Calculated properties

r2SCAN meta-GGA run on CuGeSbTe (R3m) (remark: without LO-TO splitting) finished: highest optical phonon frequency at Γ = 237 cm⁻¹
r2SCAN meta-GGA run on LaFe2Ge2 (I4/mmm, tetragonal) (remark: without LO-TO splitting) finished: highest optical phonon frequency at Γ = 317 cm⁻¹
r2SCAN meta-GGA run on Cd2SnGeP4 (I-4, tetragonal), ε_biax = +2.4% in the (100) plane (remark: without LO-TO splitting) finished: highest optical phonon frequency at Γ = 353 cm⁻¹
GGA-PBEsol run on Zr2AgAl (Pmm2, orthorhombic) (remark: without LO-TO splitting) finished: highest optical phonon frequency at Γ = 278 cm⁻¹
r2SCAN meta-GGA run on PbGe8Si3 (P3m1, trigonal), sheared by +0.75% between the [1-100] and [11-20] axes (remark: without LO-TO splitting) finished: highest optical phonon frequency at Γ = 390 cm⁻¹
GGA-PBEsol run on AgSO4 (silver(II) sulfate) (P-1, triclinic), ε_biax = -1.5% in the (010) plane (remark: without LO-TO splitting) finished: highest optical phonon frequency at Γ = 1070 cm⁻¹; vs experiment: unstrained AgSO4 (beta, monoclinic CuSO4-related, P21/c): highest zone-centre phonon = 1184 cm⁻¹ (powder, Raman spectroscopy)
HSE06 hybrid DFT run on Y2Sc2AlN5 (R3m, rhombohedral) (remark: without LO-TO splitting) finished: highest optical phonon frequency at Γ = 686 cm⁻¹
PET-OMat-S (machine-learned potential) run on ZrTiZn4 (F-43m) (remark: without LO-TO splitting) finished: highest optical phonon frequency at Γ = 288 cm⁻¹
r²SCAN+D3(BJ)-ATM run on KAuF6 (potassium hexafluoroaurate) (R-3, rhombohedral), at the lattice parameters of RbAuF6 (remark: without LO-TO splitting) finished: highest optical phonon frequency at Γ = 620 cm⁻¹
r2SCAN meta-GGA run on Mn2GaGe (Fm-3m, cubic) (remark: without LO-TO splitting) finished: highest optical phonon frequency at Γ = 185 cm⁻¹
AM05 run on Y3InN (Pm-3m) (remark: without LO-TO splitting) finished: highest optical phonon frequency at Γ = 416 cm⁻¹
HSE06 hybrid DFT run on TiTaW2 (Pmmm, orthorhombic) (remark: without LO-TO splitting) finished: highest optical phonon frequency at Γ = 284 cm⁻¹
r2SCAN meta-GGA run on Ti5Al2 (C2/m, monoclinic), at 12 GPa (remark: without LO-TO splitting) finished: highest optical phonon frequency at Γ = 371 cm⁻¹
PET-OMAD-S (machine-learned potential) run on Sr2Pb (Fm-3m, cubic) (remark: without LO-TO splitting) finished: highest optical phonon frequency at Γ = 104 cm⁻¹
GGA-PBEsol run on MgCd4S2Se3 (R3m, rhombohedral) (remark: without LO-TO splitting) finished: highest optical phonon frequency at Γ = 312 cm⁻¹
GGA-PBEsol run on ZrAl2 (zirconium dialuminide) (P6/mmm, hexagonal), under uniaxial strain of -1.5% in the [1-100] direction (remark: without LO-TO splitting) finished: highest optical phonon frequency at Γ = 423 cm⁻¹
PET-OMat-S+D3(BJ) (machine-learned potential) run on In3GaSe3S (R3m), at 3 GPa (remark: without LO-TO splitting) finished: highest optical phonon frequency at Γ = 284 cm⁻¹
HSE06 hybrid DFT run on BaCaS2 (R-3m), +0.8% biaxial strain in the (0001) plane (remark: without LO-TO splitting) finished: highest optical phonon frequency at Γ = 245 cm⁻¹
GGA-PBEsol run on MgCd2Te3 (Cmc2_1, orthorhombic), ε = -2.25% along [001], all other strain components zero (remark: without LO-TO splitting) finished: highest optical phonon frequency at Γ = 254 cm⁻¹
HSE06 hybrid DFT run on AgTi4 (I4/mmm, tetragonal), at the lattice parameters of AgAl4 (remark: without LO-TO splitting) finished: highest optical phonon frequency at Γ = 281 cm⁻¹
HSE06 hybrid DFT run on SrCuNiZn2 (Cmcm, orthorhombic) (remark: without LO-TO splitting) finished: highest optical phonon frequency at Γ = 199 cm⁻¹
HSE06+D3 run on montroydite (mercury(II) oxide) (Pnma, orthorhombic), ε_biax = +1% in the (001) plane (remark: without LO-TO splitting) finished: highest optical phonon frequency at Γ = 624 cm⁻¹
PET-OMAD-S+D3(BJ) (machine-learned potential) run on CaMgAsCl (R-3m, rhombohedral) (remark: doubtful: it relaxed to a cell whose proportions differ from the given one's by over 8%; without LO-TO splitting) finished: highest optical phonon frequency at Γ = 295 cm⁻¹
SevenNet-l3i5 (machine-learned potential) run on Cd2Sn2AsSb3 (C2, monoclinic), under uniaxial strain of +3% in the [100] direction (remark: without LO-TO splitting) finished: highest optical phonon frequency at Γ = 181 cm⁻¹